Al₆Cu₃Rh (space group P3m1, trigonal) / DFT (PBEsol) / frequency of the lowest Γ-point optical mode (negative values denote imaginary frequencies): 86.49 cm^-1
SnLaMg (100) (space group P4/nmm, tetragonal), 4.6 Å film / r2SCAN meta-GGA / surface energy γ: 0.93 J/m²
TiHfSi (space group P31m, trigonal), Vac_Hf⁰, 27-atom cell / r2SCAN+SOC / density of states N(E) averaged over approximately EF ± 0.4 eV: 0.715 states/eV per atom
InPt₂Sc, (110) slab, about 7 Å thick, with Al for the outermost In / v2-sregTM (remark: doubtful) / density of states N(E) averaged over approximately EF ± 0.2 eV: 0.362 states/eV per atom
YAB (Al₃YB₄O₁₂) (space group R32, rhombohedral) / MVS / theoretical maximum gap around the Fermi energy: 6.345 eV / theoretical E_gap (HOMO-LUMO): 6.345 eV [measured: optical gap = 7.29 eV (vacuum-ultraviolet transmission cutoff)]
B2 VRu (space group Pm-3m), Na substituting for V, 1 in 16 / DFT (PBEsol) / substitution energy: 1.68 eV
Ga₄BAs₄Sb (112̄0) (space group R3m, rhombohedral), 5.9 Å film / BEEF-vdW / ionization potential (IP): 4.92 eV
Ag₂Ca₄Sr (001) (space group P2₁/m, monoclinic), 8.2 Å film / HSE06 hybrid DFT (remark: doubtful: it includes the strain energy of another functional's geometry) / surface energy γ: 0.49 J/m²
NbAlCN (112̄0) (space group P3m1, trigonal), 4.8 Å film / DFT-LDA / work function φ: 3.78 eV
SrPdSb (space group P63/mmc), (11-20) surface, 6.7 Å film / r2SCAN meta-GGA / work function φ: 3.73 eV
AlPt₆Mg₅ (space group Immm, orthorhombic) / rMS-RPBEl / density of states N(E) averaged over approximately EF ± 0.4 eV: 0.223 states/eV per atom
AlGaBAs₃ (100) (space group Imm2, orthorhombic), 7.5 Å film / DFT-LDA / ionization potential (IP): 4.89 eV
Cu2CdGeSTe3 (space group Cm), (010) surface, 12.7 Å film / DFT (PBEsol) / E_vac − E_CBM: 4.45 eV
Ga₃NiPt₄Sr₂ (space group P4̄m2, tetragonal), Vac_Ga⁰ (5-fold site), 30-atom cell, from the pure elements / DFT (PBEsol) / energy of formation: 1.90 eV
Al3B2P5 (space group Imm2) / MACE-MPA-0 (machine-learned potential) / E_f: -0.32 eV atom⁻¹
Ga₃PtSr (100) (space group Cmcm, orthorhombic), 12.6 Å film / r2SCAN meta-GGA (remark: doubtful) / density of states N(E) averaged over approximately EF ± 0.2 eV: 0.353 states/eV per atom
PtMnSe₃S (space group Pm, monoclinic) / r2SCAN meta-GGA / net magnetic moment μ: 0.50 μ_B/atom
SnCoCuS₄ (space group Imma, orthorhombic), Sb_Co, 1 in 4 / r2SCAN meta-GGA / substitution energy: 1.37 eV
Ba2Sn3PbTe6 (space group Cm) / r2SCAN meta-GGA / average nearest-neighbor distance around Pb (CN = 6): 3.292 angstrom / average nearest-neighbor distance around Sn (CN = 6): 3.242 angstrom
CdSrAsI (space group R3̄m, rhombohedral) / optB88-vdW / theoretical min. direct gap: 0.677 eV
RbKTl2Cl4 (space group P2/m) / DD-PBE0 / theoretical maximum gap around the Fermi energy: 5.905 eV / theoretical E_gap (HOMO-LUMO): 5.905 eV
α′-InAg₃, Ge_Ag, 1 in 24 / DFT (PBEsol) / density of states N(E) averaged over approximately EF ± 0.4 eV: 0.299 states/eV per atom
NiV (space group Pnma, orthorhombic), Au_Ni (11-fold site), 1 in 16 / DFT (PBEsol) / substitution energy: 0.86 eV
Sn₂Si₃C₄Ge (010) (space group Imm2, orthorhombic), 6.9 Å film / mBEEF / density of states N(E) averaged over approximately EF ± 0.2 eV: 0.175 states/eV per atom